SrGeNb2O8 (space group C2/m), -3% biaxial strain in the (001) plane | r2SCAN (remark: without LO-TO splitting) | highest zone-center phonon: 916 cm⁻¹
TiW2HfO8 (space group No. 65) | r2SCAN | density of states within about 0.4 eV of the Fermi level: 0.379 states/eV per atom | shear modulus (Hill average): 114.7 GPa | Young's modulus (Hill average): 301.3 GPa | Poisson's ratio (Hill average): 0.313 | longitudinal speed of sound in a polycrystal: 6.921 km/s | transverse speed of sound in a polycrystal: 3.611 km/s
Al2Ag2SSe3 (space group No. 5), +3.6% [100] uniaxial strain | PBEsol (remark: doubtful) | static dielectric constant: 9.5
NiBa2Si3 (space group No. 25) | PBEsol | lowest optical phonon at the zone centre (negative if imaginary): 70.63 cm⁻¹ | electron-phonon coupling constant λ: 0.909 | electrons' mean free path at 300 K: 2.665 nm
Ca3NF3 (space group P21/m) | HSE06 | density: 2.956 g/cm³ | mean distance to the nearest neighbour: 2.335 Å | lattice constant a: 6.637 Å | lattice constant b: 3.548 Å | lattice constant c: 9.304 Å | β of the conventional cell: 101.3 °
Ni2AlCo2 (space group No. 12) | PBEsol+DMFT | largest lasting moment of a d shell in the paramagnet: 0.680 μB | largest instantaneous moment of a d shell: 1.538 μB | mass enhancement of the quasiparticles: 1.985
TiP-type zirconium monoarsenide, pressurized to 2.5 GPa | optPBE-vdW | density of states within about 0.2 eV of the Fermi level: 0.332 states/eV per atom
ZnAgPd2 (space group No. 225) | r2SCAN (remark: without LO-TO splitting) | highest zone-center phonon: 196 cm⁻¹
GaCdNaTe3 (space group No. 8) | LDA (remark: doubtful: it includes the strain energy of another functional's geometry) | formation energy: -0.42 eV per atom
AlGa4As3N2 (space group No. 5), pressurized to 4 GPa | HSE06 | longest distance from Ga to its first shell of neighbours: 2.002 Å | change in volume: -3.418 %
Sn8AuAgIr2 (space group No. 139) | PBEsol | density of states within about 0.4 eV of the Fermi level: 0.431 states/eV per atom | highest zone-centre vibration of the computed cell: 169.7 cm⁻¹ | energy of mixing from IrAuSn4 and IrAgSn4 in the P4/mmm structure: 0.507 meV/atom
AlGa2Ir3 (space group No. 123) | r2SCAN | volume: 13.7 Å³ per atom
Bi2In2Cd3Mg (space group No. 69) | PBEsol | bulk modulus: 49 GPa
MnNb5 (space group No. 65) | PET-OMat-S (machine-learned potential) (remark: without LO-TO splitting) | highest zone-center phonon: 245 cm⁻¹
ordered ZnS0.25Se0.75 (space group No. 47) | HSE06 | density of states within about 0.2 eV of the Fermi level: 0.089 states/eV per atom
ZnLi4N2 (space group No. 166) | vdW-DF2 | formation energy: -0.60 eV per atom
V2AlC MAX phase (space group P63/mmc), -1.5% biaxial strain in the (10-10) plane, other dimensions held | optPBE-vdW | density of states within about 0.2 eV of the Fermi level: 0.569 states/eV per atom | energy relative to the unstrained cell: 7.427 meV/atom | mean in-plane stress, positive in tension: -6.694 GPa
Al2GaBP4 (space group No. 25) | r2SCAN | calculated band gap: 1.25 eV
TiAg4Te4 (space group No. 121), (110)-plane biaxial strain: -4.5% | optB88-vdW | energy relative to the unstrained cell: 26.36 meV/atom | mean in-plane stress, positive in tension: -3.316 GPa
TiLiNaF6 (space group No. 149) | GW (G0W0 from HSE06) | calculated band gap: 9.96 eV
barium peroxide (space group No. 141) | MACE-MPA-0 (machine-learned potential) | energy relative to the I4/mmm structure: 792.5 meV/atom
BeS (space group P4/nmm), on the lattice of BeSe | r2SCANh | calculated smallest direct gap: 4.893 eV
NbSi2C3 (space group P63mc) | LDA | formation energy: 0.02 eV per atom
cuprous oxide (space group No. 224), (110)-plane biaxial strain: +2% | PBEsol (remark: without LO-TO splitting) | highest zone-center phonon: 654 cm⁻¹; vs measured: unstrained Cu2O (Pn-3m): highest zone-centre phonon 79 meV (Γ4- (Γ15-) mode)
ZrHf4S5Se5 (space group No. 156) | r2SCAN (remark: doubtful: it includes the strain energy of another functional's geometry) | formation energy: -1.69 eV per atom
Bi3Ni2Fe2Zr4Sb (space group No. 5) | PBEsol | calculated smallest direct gap: 1.022 eV
cubic perovskite HgCsF3, (111)-plane biaxial strain: -2.4% | LDA | volume: 17.9 Å³ per atom; vs measured: unstrained HgCsF3 (Pm-3m): volume 19.09 Å³/atom (diffraction)
Mo3S4Se2 (space group No. 156) | rVV10 (remark: without LO-TO splitting) | highest zone-center phonon: 375 cm⁻¹
NdCsS2 (space group No. 194), (0001)-plane biaxial strain: +3% | PBEsol | volume: 30.8 Å³ per atom
AuLiH2 (space group No. 166), -1% [11-20] uniaxial strain | r2SCAN | lowest optical phonon at the zone centre (negative if imaginary): 223.0 cm⁻¹
Pt2Mo (space group No. 227) | WC (remark: doubtful) | density of states within about 0.2 eV of the Fermi level: 0.607 states/eV per atom
ZnScCd2 (space group No. 216) | vdW-DF3-opt2 | volume: 19.0 Å³ per atom